Computed values

SevenNet-0 (machine-learned potential) run on Ba4As [No. 221] finished: longitudinal sound velocity vl (polycrystalline) = 3.726 km/s, polycrystalline transverse sound velocity = 1.387 km/s, Debye temperature from elastic wave velocities = 122.4 K
MACE-MPA-0 (machine-learned potential) run on NbVMo2 [No. 225] finished: longitudinal sound velocity vl (polycrystalline) = 6.195 km/s, polycrystalline transverse sound velocity = 2.745 km/s, Debye temperature from elastic wave velocities = 367.2 K
PBEsol run on SrYGa2 [No. 38] finished: longitudinal sound velocity vl (polycrystalline) = 4.012 km/s, polycrystalline transverse sound velocity = 2.327 km/s, Debye temperature from elastic wave velocities = 258.0 K
PET-OMAD-S (machine-learned potential) run on PdMgSn [No. 216] finished: longitudinal sound velocity vl (polycrystalline) = 4.081 km/s, polycrystalline transverse sound velocity = 1.841 km/s, Debye temperature from elastic wave velocities = 225.5 K
PET-OMAD-S (machine-learned potential) run on Lu2PtPd [Fm-3m] finished: longitudinal sound velocity vl (polycrystalline) = 3.473 km/s, polycrystalline transverse sound velocity = 1.648 km/s, Debye temperature from elastic wave velocities = 205.4 K
PET-MAD-S 1.6 (machine-learned potential) run on Ba6SnS8 [Fm-3m] finished: longitudinal sound velocity vl (polycrystalline) = 4.326 km/s, polycrystalline transverse sound velocity = 2.459 km/s, Debye temperature from elastic wave velocities = 252.4 K
PET-OMAD-S (machine-learned potential) run on rock-salt RbCl [No. 225] finished: longitudinal sound velocity vl (polycrystalline) = 3.100 km/s, polycrystalline transverse sound velocity = 1.713 km/s, Debye temperature from elastic wave velocities = 173.7 K; vs experiment: longitudinal speed of sound = 3.068 km/s (rock salt, 300 K, Hill average of single-crystal elastic constants, resonance), transverse speed of sound = 1.658 km/s (rock salt, 298 K, Hill average of single-crystal elastic constants, ultrasonic pulse), Debye temperature = 169 K (from elastic constants at 4.2 K)
PET-OMAD-S (machine-learned potential) run on Ba2RuH6 [Fm-3m] finished: longitudinal sound velocity vl (polycrystalline) = 3.694 km/s, polycrystalline transverse sound velocity = 1.991 km/s, Debye temperature from elastic wave velocities = 274.8 K
PBEsol run on Y3Se2SF3 [R32] finished: longitudinal sound velocity vl (polycrystalline) = 5.565 km/s, polycrystalline transverse sound velocity = 3.014 km/s, Debye temperature from elastic wave velocities = 387.2 K
PBEsol run on Y4TeSe3F4 [No. 8] finished: longitudinal sound velocity vl (polycrystalline) = 4.516 km/s, polycrystalline transverse sound velocity = 2.299 km/s, Debye temperature from elastic wave velocities = 276.4 K
PET-OMat-S (machine-learned potential) run on NbOsBi [No. 216] finished: longitudinal sound velocity vl (polycrystalline) = 4.298 km/s, polycrystalline transverse sound velocity = 2.126 km/s, Debye temperature from elastic wave velocities = 255.6 K
PET-MAD-S 1.6 (machine-learned potential) run on KNaSrSn [No. 216] finished: longitudinal sound velocity vl (polycrystalline) = 3.063 km/s, polycrystalline transverse sound velocity = 1.653 km/s, Debye temperature from elastic wave velocities = 171.2 K
SevenNet-l3i5 (machine-learned potential) run on ScIrCo4 [No. 216] finished: longitudinal sound velocity vl (polycrystalline) = 5.101 km/s, polycrystalline transverse sound velocity = 2.673 km/s, Debye temperature from elastic wave velocities = 378.4 K
SOGGA run on Hg3Al3S3I2Br [No. 157] finished: longitudinal sound velocity vl (polycrystalline) = 2.448 km/s, polycrystalline transverse sound velocity = 1.381 km/s, Debye temperature from elastic wave velocities = 151.8 K
MACE-MPA-0 (machine-learned potential) run on RuCoGaGe [No. 216] finished: longitudinal sound velocity vl (polycrystalline) = 5.359 km/s, polycrystalline transverse sound velocity = 2.458 km/s, Debye temperature from elastic wave velocities = 350.6 K
PBEsol run on Au4AgIn [C2/m] finished: longitudinal sound velocity vl (polycrystalline) = 3.258 km/s, polycrystalline transverse sound velocity = 1.110 km/s, Debye temperature from elastic wave velocities = 144.7 K
rVV10 run on Sr2KTl3O4 [Cm] finished: longitudinal sound velocity vl (polycrystalline) = 2.915 km/s, polycrystalline transverse sound velocity = 1.554 km/s, Debye temperature from elastic wave velocities = 186.3 K
PBEsol run on AgSnSb [No. 216] finished: longitudinal sound velocity vl (polycrystalline) = 3.390 km/s, polycrystalline transverse sound velocity = 1.378 km/s, Debye temperature from elastic wave velocities = 158.0 K
PBEsol run on Y3ScGe4 [No. 8] finished: longitudinal sound velocity vl (polycrystalline) = 5.357 km/s, polycrystalline transverse sound velocity = 3.188 km/s, Debye temperature from elastic wave velocities = 379.5 K
PBEsol run on Sr2AgIn3 [No. 8] finished: longitudinal sound velocity vl (polycrystalline) = 3.461 km/s, polycrystalline transverse sound velocity = 1.948 km/s, Debye temperature from elastic wave velocities = 213.6 K
HSE12s run on TiPdCoGa [No. 216] (remark: doubtful: the cell is unstable against strain in DFT) finished: longitudinal sound velocity vl (polycrystalline) = 5.568 km/s, polycrystalline transverse sound velocity = 2.969 km/s, Debye temperature from elastic wave velocities = 408.7 K
PBEsol run on La2Ga2Te3Se [No. 6] finished: longitudinal sound velocity vl (polycrystalline) = 3.979 km/s, polycrystalline transverse sound velocity = 2.335 km/s, Debye temperature from elastic wave velocities = 256.9 K
PBEsol run on InGaScAsS3 [No. 8] finished: longitudinal sound velocity vl (polycrystalline) = 3.120 km/s, polycrystalline transverse sound velocity = 1.438 km/s, Debye temperature from elastic wave velocities = 163.1 K
PET-OMAD-S (machine-learned potential) run on Tl2SCl6 [Fm-3m] finished: longitudinal sound velocity vl (polycrystalline) = 2.560 km/s, polycrystalline transverse sound velocity = 1.379 km/s, Debye temperature from elastic wave velocities = 157.4 K